[r²SCAN] rhombohedral ordered InGa₀.₅Al₀.₅Se₃ [R3], ε = +3% along [0001], all other strain components zero (remark: doubtful): density of states N(E) averaged over approximately EF ± 0.2 eV = 0.010 states/eV per atom
[HSE06@PBE] K2AuF5 [Cmcm]: computed band gap Eg = 2.75 eV
[GGA-PBE] monoclinic ordered Mg₀.₅Zn₀.₅O [C2]: computed direct gap Eg,dir = 1.945 eV; vs measured: Mg0.5Zn0.5O (alloy, P63mc): band gap 4.5 eV (film)
[rev-vdW-DF2] hexagonal ordered W₀.₇₅Mo₀.₂₅Te₂ [P6̄m2]: average volume per atom = 25.4 Å³/atom
[r²SCAN] orthorhombic Cu₅AgSn₂ [Pmm2], same cell size and shape as Cu₅NiSn₂: DOS at EF = 0.259 states/eV per atom
[rev-vdW-DF2] trigonal ordered In₀.₅Ga₀.₅Se [P3m1]: computed band gap Eg = 0.25 eV
[GGA-PBEsol] orthorhombic TiSi₂O₆ [C222], at p = 2 GPa (remark: doubtful): electron effective mass = 2.65 m₀
[GGA-PBEsol] monoclinic ordered GeS₀.₅Se₀.₅ [P2₁/m], uniaxially strained by -2.4% along [100]: electron effective mass = 0.24 m₀
[WC] SnGe3HfSiAs8 [Pm]: density of states N(E) averaged over approximately EF ± 0.4 eV = 0.335 states/eV per atom
[SevenNet-l3i5 (machine-learned potential)] tetragonal ordered Hf₀.₃₇₅Ti₀.₆₂₅N [P4/mmm]: lowest ω_opt(Γ) (< 0 if imaginary) = 96.94 cm⁻¹
[GGA-PBE] monoclinic ordered Ge₀.₈₁₂₅Sn₀.₁₈₇₅ [Cm]: ⟨dNN⟩ (Sn site, 4-fold coordination) = 2.639 angstrom
[r2SCAN+D3(BJ)] ZrSe2 [P42/nmc]: E_form = -1.30 eV/atom
[PBE0] cubic Sr₃PCl₃ [Pm3̄m]: computed direct gap Eg,dir = 3.101 eV
[GGA-PBEsol] monoclinic Zr₂TiPtSi₄ [Pm], biaxially strained by -2% in the (001) plane: computed band gap Eg = 0.00 eV
[MACE-MPA-0 (machine-learned potential)] hexagonal RhCo [P6̄m2]: E_form = 0.05 eV/atom
[r²SCAN] hexagonal WN [P6₃/mmc], biaxially strained by +3% in the (0001) plane: density of states N(E) averaged over approximately EF ± 0.2 eV = 0.321 states/eV per atom, strain-induced change in total energy = 42.08 meV atom⁻¹, half-trace of the in-plane stress tensor (compression negative) = 21.08 GPa